DFT results

Task: estimate the r²SCAN result for a neutral N vacancy in Sr2ZnN2 in I4/mmm.
Answer: vacancy-induced Δμ_tot 0.00 μB

Q: What does r²SCAN give for NaHo9Si6O26 in P3?
A: The volume per atom is 12.0 Å^3/atom.

In experiments on Hg0.2Cd0.8Te (alloy, F-43m), the band gap is 1.05 eV (300 K, optical transmission).
Q: What does GW (G₀W₀@HSE06) give for ordered Hg0.2Cd0.8Te in R3m, #160 (start: HSE06)?
A: The calculated band gap Eg is 1.31 eV.

Q: What does r²SCAN give for a dilute solid solution of phosphorus in Zr5BN4 in I4/m, #87?
A: The solution enthalpy ΔH_sol of phosphorus is -0.83 eV, the phosphorus solution energy E_sol at saturation is 2.34 eV and the volume change per P solute atom is 12.5 Å^3.

Task: estimate the r²SCAN+rVV10 result for HfVGa in I4/mmm, #139.
Answer: bulk modulus K 128 GPa

Q: What does r²SCAN+rVV10 give for GaGe2Sb in I-42d?
A: The volumetric mass density is 5.44 g/cm³, the E_compound − E_competing phases is 111 meV/atom and the cohesive energy is 3.48 eV atom⁻¹.

Task: estimate the r²SCAN+U, scaled to measurement result for Ca3Al2TiSi3O13F2 in P-1, #2.
Answer: Mn²⁺ luminescence energy from r2SCAN+U 1.96 eV

Task: estimate the r²SCAN+rVV10 result for GdScO3 in Pnma.
Answer: E_f -3.88 eV atom⁻¹

Task: estimate the r²SCAN result for a neutral vacant O site (Va(O)) in Ba3Ta4NbO15 in P4/mbm, #127 (O-rich regime).
Answer: formation energy E_f 6.17 eV

Q: What does HSE06+D3 give for ZnPd7Se16O40 in P-1, #2?
A: The volume per atom is 14.3 Å^3/atom.

Q: What does r²SCAN give for DyTl3 in Pm-3m, #221 (remark: 4f moments left out)?
A: The net spin moment is 0.00 μ_B/atom.

Q: What does r²SCAN give for a GdIr3B2(11-21) slab in P6/mmm, #191?
A: The surface energy per unit area is 2.05 J/m^2.

Q: What does r²SCAN give for Mo8Zn56F in F-43m, #216 (spin polarisation off)?
A: The volume per atom is 14.3 Å^3/atom.

Task: estimate the r²SCAN result for Ba5BiIr4O18 in P1, #1.
Answer: bulk modulus K 34 GPa

Q: What does r²SCAN give for a Sc2Zr3N4(4 0 -1) slab in C2/m, #12?
A: The work function φ is 2.65 eV.

Q: What does r²SCAN give for Zr6FeTe2 in P-62m, #189?
A: The volume per atom is 21.4 Å^3/atom.

Task: estimate the r²SCAN+rVV10 result for a PdIn31Te16Se32(1 -1 0) slab in P1, #1.
Answer: surface energy per unit area 0.45 J/m^2

Task: estimate the r²SCAN result for Y8TcSi7O28 in P1, #1.
Answer: elastic shear modulus 58 GPa and Young's modulus 153 GPa

Q: What does r²SCAN give for a neutral vacant S site (Va(S)) in 4H-tin disulfide?
A: The vacancy-induced Δμ_tot is 0.00 μB.

Task: estimate the HSE06 result for dolomite-type BaTi(BO3)2 in R-3.
Answer: calculated band gap Eg 4.23 eV

Q: What does r²SCAN+rVV10 give for Ca2AgSbO6 in P2_1/m, #11?
A: The elastic shear modulus is 56 GPa and the Young's modulus is 147 GPa.

Q: What does r²SCAN give for LaGeS3 in P2_1/c, #14?
A: The E_f is -1.46 eV atom⁻¹.

Task: estimate the r²SCAN+rVV10 result for a UTaC2(0 0 1) slab in I4_1/amd, #141.
Answer: work function φ 2.81 eV

In the lab, Ca2SiO4 (Pnma) shows a formation enthalpy of -539 kcal/mol (γ, single crystal, 298 K).
Task: estimate the HSE06 result for gamma-dicalcium silicate.
Answer: E_f -3.17 eV atom⁻¹